We ran DFT-PBEsol on NiAgCu4Al2 [R3m] (+0.8% uniaxial strain along [11-20]) and found that its avg. transverse strain ε_T is -0.341 %.

When beta-HgS [F-43m] is calculated with Stillinger-Weber (force field), the average volume per atom is 25.1 Å^3/atom. In the lab, HgS (F-43m) shows a volume of 25.05 Å³/atom (diffraction).

When orthorhombic ordered Ba0.5Sr0.5ZrO3 [Imm2] is calculated with MACE-MPA-0+D3(BJ) (machine-learned potential), the average volume per atom is 14.7 Å^3/atom.

When trigonal TlAlPAs [P3m1] is calculated with PBE+D3, the formation energy is -0.14 eV atom⁻¹.

When trigonal SnSi2Ge3 [P3m1] (uniaxial strain ε = +1.6% along [1-100]) is calculated with PBE+SOC, the average DOS within approximately ±0.2 eV of the Fermi level is 0.028 states/eV per atom.

We ran r2SCAN+D3(BJ) on hexagonal Mo3ZrS8 [P-6m2] and found that its density ρ is 4.659 g/cc, its nearest-neighbor distance averaged over all atoms is 2.443 Å, its lattice parameter a is 3.263 Å, its lattice constant c is 24.57 Å and its average Zr-site bond length (6 nearest neighbors) is 2.503 Å.

When a sheet of ordered WSe0.5Te1.5 (uniaxially strained in-plane by +3%, normal to a shortest lattice vector) is calculated with HSE06@PBE (remark: doubtful), the EA is 3.28 eV.

When trigonal BiGe2InTe5 [P3m1] is calculated with rev-vdW-DF2, the average volume per atom is 30.2 Å^3/atom.

We ran LDA+U on corundum-type dititanium trioxide [R-3c] (ε_biax = +1% in the (10-10) plane) (remark: doubtful) and found that its average DOS within approximately ±0.2 eV of the Fermi level is 0.221 states/eV per atom.

When trigonal ordered Sn1.5Si0.5C [P3m1] (ε_biax = +1.2% in the (0001) plane) is calculated with rVV10, the average DOS within approximately ±0.2 eV of the Fermi level is 0.296 states/eV per atom, the E_strained − E_unstrained is 3.525 meV atom⁻¹ and the mean biaxial stress (tension positive) is 2.260 GPa.

When monoclinic MgMnTe2 [Cm] (uniaxial strain ε = +0.75% along [001]) is calculated with SevenNet-l3i5 (machine-learned potential), the average volume per atom is 33.6 Å^3/atom.

We ran DFT-PBEsol on orthorhombic Ti2Mo2CN3 [Imm2] (under +2.25% shear between [001] and [100]) and found that its average DOS within approximately ±0.2 eV of the Fermi level is 0.357 states/eV per atom, its E_strained − E_unstrained is 2.742 meV atom⁻¹ and its shear stress σ_s is 4.042 GPa.